Compound	Space group	Case	Theory	Remark	ω_max(Γ) [cm⁻¹]	expt.
α-CsCl	Pm-3m	at 6 GPa	LDA	without LO-TO splitting	164	CsCl (Pm-3m): highest zone-centre phonon = 101 cm⁻¹ (film, far-infrared transmission)